First-principles data

## rock-salt LiCl (Fm-3m), -1.5% biaxial strain in the (110) plane
r2SCAN meta-GGA results
density: 2.181 g/cc
⟨dNN⟩: 2.507 Å
shortest Cl–X distance (X in the first shell): 2.507 Å
distance from Cl to its farthest first-shell neighbor: 2.537 Å
(110) out-of-plane strain: 0.830 %
experiment: unstrained LiCl (rock-salt, Fm-3m): density 2.07 g/cm³

## AuIn2 (Fm-3m), +2% uniaxial strain along [110]
PET-MAD-S 1.6 (machine-learned potential) results
atomic volume: 23.8 Å³/atom
experiment: unstrained AuIn2 (Fm-3m): volume 22.91 Å³/atom (diffraction)

## GaGeHSr (P3m1)
DFT (PBEsol) results
bulk modulus: 52 GPa

## ordered Sn0.5Ge0.5O2 (Cmmm)
DFT (PBE) results
formation energy: -1.42 eV atom⁻¹

## zinc-blende OZn, +2.25% (001) biaxial strain, out-of-plane dimension fixed
HSE06 hybrid DFT results
theoretical direct band gap: 2.256 eV
experiment: unstrained OZn (zinc blende, F-43m): band gap 3.27 eV

## hexagonal CW (P-6m2), ε_biax = +1.5% in the (10-10) plane
r2SCAN meta-GGA results
DOS near EF (about ±0.2 eV): 0.120 states/eV per atom
free-carrier plasma energy averaged over all directions: 2.962 eV
(ρλ)_avg over directions: 32.52 10⁻¹⁶ Ω m²
E_strain: 13.20 meV per atom
average of the two in-plane principal stresses (tension taken as positive): 13.22 GPa

## N4NbZr3 (Pm-3m)
r2SCAN meta-GGA results
lattice parameter a: 4.543 Å
density: 7.487 g/cc
⟨dNN⟩: 2.271 Å

## As3Ga4N (P-43m)
DFT (PBEsol) results
bulk modulus: 84 GPa

## C2TaTi (P-4m2)
PET-OMAD-S (machine-learned potential) results
atomic volume: 13.4 Å³/atom

## BeTe (F-43m)
LAK results
atomic volume: 23.4 Å³/atom

## CsCl-type AlRu
r2SCAN meta-GGA results
atomic volume: 13.3 Å³/atom
experiment: volume 13.39 Å³/atom (diffraction)

## face-centered cubic Pt
DFT (PBEsol) results
atomic volume: 15.0 Å³/atom
experiment: volume 15.09 Å³/atom (diffraction)